First-principles data

compound	symmetry	system	method	remark	highest phonon wavenumber at q = 0 (without LO–TO splitting) [cm^-1]	measured
trigonal CaGaSiH	P3m1	-	LDA	without LO-TO splitting	1184	-
Mg3CdZn2Te6	P3m1	-	PET-OMat-S (machine-learned potential)	without LO-TO splitting	271	-
ordered In0.5Ga0.5S	-	2D sheet	r²SCAN	without LO-TO splitting	329	-
rhombohedral ScYAl2O6	R32	-	SevenNet-l3i5 (machine-learned potential)	without LO-TO splitting	734	-
rhombohedral Al4C3	-	-3% equibiaxial strain in (0001)	CHGNet 0.3.0 (machine-learned potential)	without LO-TO splitting	673	unstrained Al4C3 (R-3m): highest zone-centre phonon 864.4 cm⁻¹ (powder, Raman)
rhombohedral PdPtNi2	R-3m	-	EAM (force field)	without LO-TO splitting	258	-
NaCl-type YSb	-	with the lattice vectors of YBi	AM05	without LO-TO splitting	149	-
rhombohedral LaAl2BO6	R32	-	MACE-MPA-0 (machine-learned potential)	without LO-TO splitting	890	-